Simulation summary

Calculations on Mg3Zn3S2Se4 (P3m1) (pressure: 4 GPa) with RS-DDH yield a calculated band gap Eg of 3.33 eV.

Calculations on Mg3CdN2O (P4/mmm) with DFT-PBEsol yield a polycrystalline shear modulus in the Voigt-Reuss-Hill approximation of 60.76 GPa, an isotropic Young's modulus in the Voigt–Reuss–Hill (VRH) scheme of 155.7 GPa, a second-order elastic constant C11 of 215.8 GPa, a second-order elastic constant C12 of 50.86 GPa, a second-order elastic constant C13 of 62.19 GPa and a second-order elastic constant C33 of 303.0 GPa.

With DFT-HSE06, we obtain for lead tin zinc telluride (PbSn2ZnTe4) (P4mm) (pressure: 2 GPa) a calculated band gap Eg of 0.00 eV.

With mBEEF, we obtain for gold antimonide (Au2Sb3) (P63/mmc) a mean atomic volume of 24.2 A^3/atom.

Calculations on ordered Si0.5Ge0.5 (I-4) with DFT-PBEsol yield a calculated band gap Eg of 0.43 eV. Measurements on Si0.5Ge0.5 (alloy, amorphous) find an optical gap of 1.43 eV (film, hydrogenated a-Si,Ge:H, about 50 at.% Ge, magnetron sputtered, Tauc plot).

With DFT-PBEsol, we obtain for ordered ScSe0.2Te0.8 (R-3m) a bulk modulus B0 of 73 GPa.

Calculations on Ga2AlPAs2 (Imm2) (biaxially strained by -1% in the (010) plane) with HSE06@PBE yield a calculated minimum direct band gap of 1.982 eV.

With BEEF-vdW, we obtain for lutetium selenide (LuSe) (P63/mmc) a near-Fermi-level density of states (DOS, window half-width ≈ 0.2 eV) of 0.303 states/eV per atom.

With AK13, we obtain for AlGa4NP4 (P1) (-2.4% equibiaxial strain in (001), other strain components zero) a directionally averaged hole effective mass (harmonic mean) of 0.477 m_e.

Calculations on Rb3TlNa2Li2Te4 (Fmm2) with DFT-r2SCAN yield a mean atomic volume of 34.2 A^3/atom.

With HSE06+D3(BJ), we obtain for C14H4O12 (P-1) a me* of 4.49 m_e.

With DFT-PBEsol, we obtain for yttrium scandium gallium nitride (YSc4GaN6) (P2/m) (+4.5% axial strain in the [100] direction) (remark: doubtful: the gap is so narrow that the bands may be inverted) a me* of 0.18 m_e.

Calculations on Nb2WSi3C6 (P3m1) (ε = +2% along [1-100], all other strain components zero) with DFT-HSE06 yield a calculated band gap Eg of 0.00 eV.

Calculations on strontium nickel antimonide (Sr4Ni3Sb) (Pmm2) with DFT-r2SCAN yield a near-Fermi-level density of states (DOS, window half-width ≈ 0.2 eV) of 0.575 states/eV per atom.

With DFT (LDA), we obtain for full-Heusler MnCo2Ge (biaxially strained by +1.5% in the (001) plane) a net magnetization of 1.25 μB/atom. In experiments on unstrained MnCo2Ge (Fm-3m), the saturation moment per atom is 1.267 μB (5 K, SQUID magnetometry).

With r2SCAN+D3(BJ), we obtain for C6H4FNO (P21) a calculated minimum direct band gap of 0.725 eV.

With SevenNet-0 (machine-learned potential), we obtain for intermetallic Ca2V2Ni11Pd (I4/mmm) a lowest Γ-point phonon frequency excluding acoustic modes (imaginary reported as negative) of 67.52 cm^-1.

Calculations on tantalum sulfide (Ta5S8) (C2/m) (biaxially strained by +2.4% in the (100) plane) with rev-vdW-DF2 yield a near-Fermi-level density of states (DOS, window half-width ≈ 0.4 eV) of 0.407 states/eV per atom, a strain energy per atom of 15.19 meV atom⁻¹ and an avg. in-plane stress (+ = tension) of 5.516 GPa.

With rev-vdW-DF2, we obtain for palladium niobium selenide (PdNb2Se6) (C2/m) (biaxially strained by -0.75% in the (100) plane) a mean atomic volume of 21.4 A^3/atom.

With DFT-HSE06, we obtain for Pt10PbGe (Pmmm) (on the lattice of Pt10SnPb) a near-Fermi-level density of states (DOS, window half-width ≈ 0.4 eV) of 0.578 states/eV per atom.

With sX-LDA, we obtain for Ta3WTi2C6 (P-3m1) a calculated band gap Eg of 0.00 eV.

With DFT-HSE06, we obtain for intermetallic Ta3Pd (Cmmm) a calculated band gap Eg of 0.00 eV.

Calculations on bismuth oxide (BiO2) (C2/c) (biaxially strained by -1.5% in the (100) plane) with DFT-PBEsol yield a directionally averaged hole effective mass (harmonic mean) of 1.880 m_e, a strain energy per atom of 3.846 meV atom⁻¹ and an avg. in-plane stress (+ = tension) of -2.620 GPa.

Calculations on silver copper aluminum sulfide (AgCuAl2S4) (I-42m) with DFT-r2SCAN yield a directionally averaged hole effective mass (harmonic mean) of 0.712 m_e.

Calculations on titanium tungsten phosphide (Ti2WP2) (P4/mbm) with DFT-PBEsol yield an enthalpy of formation of -0.98 eV/atom.

Calculations on intermetallic Fe3Cu2 (R-3m) with DFT-r2SCAN (remark: not the ground state; doubtful) yield a mean atomic volume of 11.9 A^3/atom.

With ωB97X, we obtain for BaCaPb (Pnma) a calculated band gap Eg of 3.86 eV.

With DFT-r2SCAN, we obtain for yttrium germanide (YGe3) (Cmcm) a near-Fermi-level density of states (DOS, window half-width ≈ 0.2 eV) of 0.289 states/eV per atom.

Calculations on Cd4Hg3S6Se (R3m) with PET-OMat-S+D3(BJ) (machine-learned potential) yield a second-order elastic constant C44 of 13.34 GPa, a νH of 0.372, a speed of sound (longitudinal, polycrystalline) of 3.573 km s⁻¹, a transverse elastic wave velocity in the polycrystal of 1.611 km s⁻¹ and a θD^el of 182.6 K.

Calculations on rubidium silver hafnium oxide (Rb2Ag2HfO4) (C222) with rMS-RPBEl yield a me* of 0.47 m_e.

With DFT-r2SCAN, we obtain for MgGaAlS3Se (Cc) (remark: doubtful) a directionally averaged hole effective mass (harmonic mean) of 1.028 m_e.

With DFT-r2SCAN, we obtain for calcium indium bromide (CaInBr6) (Fm-3m) a mean atomic volume of 42.3 A^3/atom.